GW (G₀W₀@r2SCAN) predicts that Sr₂GeSe₄ (space group Ama2) has a calculated electronic band gap of 3.3 eV. When it is measured, the band gap is 2.0 eV (optical).
HSE gives Co₇H₄P₆O₂₄ (space group P-1) a calculated electronic band gap of 4.5 eV.
HSE gives Co₂RaN₂ (space group I4/mcm) a calculated electronic band gap of 1.3 eV.
HSE predicts that K2SrCl4 (space group Pbam) has a calculated electronic band gap of 6.5 eV.
r²SCAN predicts that TaMgCaN₃ (space group P2₁/m) has a calculated electronic band gap of 1.3 eV.
HSE gives BiBa₂TlS₅ (space group Cmc2₁) a calculated electronic band gap of 1.2 eV.
r²SCAN gives RuNa₂Cl₆ (space group P2₁/c) a calculated electronic band gap of 0.5 eV.
r²SCAN predicts that TiMg₇ (space group Fm-3m) has a calculated electronic band gap of 0.0 eV.
HSE gives RbMgNpBr6 (space group P-31c) a calculated electronic band gap of 3.8 eV.
HSE predicts that RbInS2 (space group I4/mcm) has a calculated electronic band gap of 3.3 eV.
HSE predicts that CaSrAsCl (space group R3m) has a calculated electronic band gap of 2.0 eV.
HSE gives Zr₂ON₂ (space group C2/m) a calculated electronic band gap of 2.8 eV.